DFT results

rev-vdW-DF2 predicts that Mo₂SSe₃ [P3m1, trigonal] has a bulk modulus K of 52 GPa. HSE06 hybrid DFT gives AlB2-type MnB2 [P6/mmm] a mean density of states in a window of roughly ±0.4 eV centred on E_F of 0.070 states/eV per atom and a maximum local spin moment of 3.468 μB. When it is measured, the ordered moment is 2.6 μB (for Mn, by neutron diffraction). r2SCAN meta-GGA gives RuBi2 [Pnnm] a mean density of states in a window of roughly ±0.2 eV centred on E_F of 0.141 states/eV per atom and a relative total energy (C2/m phase taken as zero) of -45.21 meV/atom. SevenNet-l3i5 (machine-learned potential) gives K₆AsBi [P6̄m2, hexagonal] (remark: without LO-TO splitting) a highest optical phonon frequency at Γ of 122 cm-1. PET-OMat-S (machine-learned potential) gives ScTiMn2 [P4/mmm] (remark: without LO-TO splitting) a highest optical phonon frequency at Γ of 237 cm-1. DFT-LDA predicts that KRbCd₂Sb₂Cl₁₂ [C2, monoclinic] (remark: doubtful) has a harmonic mean of the directional hole effective masses of 7.157 m_0. r2SCAN meta-GGA predicts that Fe₅CoPd₂Ni₂ [P4/mmm, tetragonal] (-2% biaxial strain in the (001) plane) has an average volume per atom of 12.1 A^3/atom. r2SCAN meta-GGA gives In₅P₂Sb₃ [Immm, orthorhombic] an a-axis length of 3.999 Å, a unit cell dimension b of 5.839 Å, a lattice constant c of 21.60 Å, a mass density of 6.593 g/cm³ and a nearest-neighbor distance averaged over all atoms of 2.830 Å.